Simulation summary

Q: What does r2SCAN give for LiW₈Si₁₆N₃₂ (Cm)?
A: The density is 6.36 g/cm³, the energy above competing phases is 39 meV/atom, the cohesive energy is 6.22 eV/atom and the states at Fermi level is 0.09 per eV per atom.

Q: What does a Pourbaix diagram (r2SCAN+rVV10, with tabulated energies of ions and oxides) give for MgHg₂Te₃ (P3m1) (pH: 7)?
A: The driving force to decompose in water at pH 7 and 1.23 V is 2.77 eV per atom, the share of its atoms other than O and H that dissolve or leave as gas at pH 7 and 1.23 V is 33 % and the volume of the solids with oxygen that it turns into at pH 7 and 1.23 V, over its own is 1.2.

Q: What does r2SCAN+rVV10 give for the AgInSnSe₂S₂ (110) surface (Imma)?
A: The surface energy is 0.51 J/m2.

Task: estimate the r2SCAN result for the (111) face of purple plague (gold dialuminide).
Answer: surface energy 1.21 J/m2

Q: What does r2SCAN give for KNb₅O₈ (P4/m)?
A: The shear modulus is 91 GPa and the Young's modulus is 235 GPa.

Task: estimate the r2SCAN result for G-phase MnAl₁₂.
Answer: shear modulus 66 GPa and Young's modulus 156 GPa

Task: estimate the the study of doping limits (r2SCAN, against HSE06's band edges) result for CuGa₂O₂(PO₄) (C2/c).
Answer: p-type doping limit above the valence-band top -1.14 eV and n-type doping limit below the conduction-band bottom 1.24 eV

Task: estimate the r2SCAN+rVV10 result for Nb2WMo2O14 (Cm).
Answer: bulk modulus 88 GPa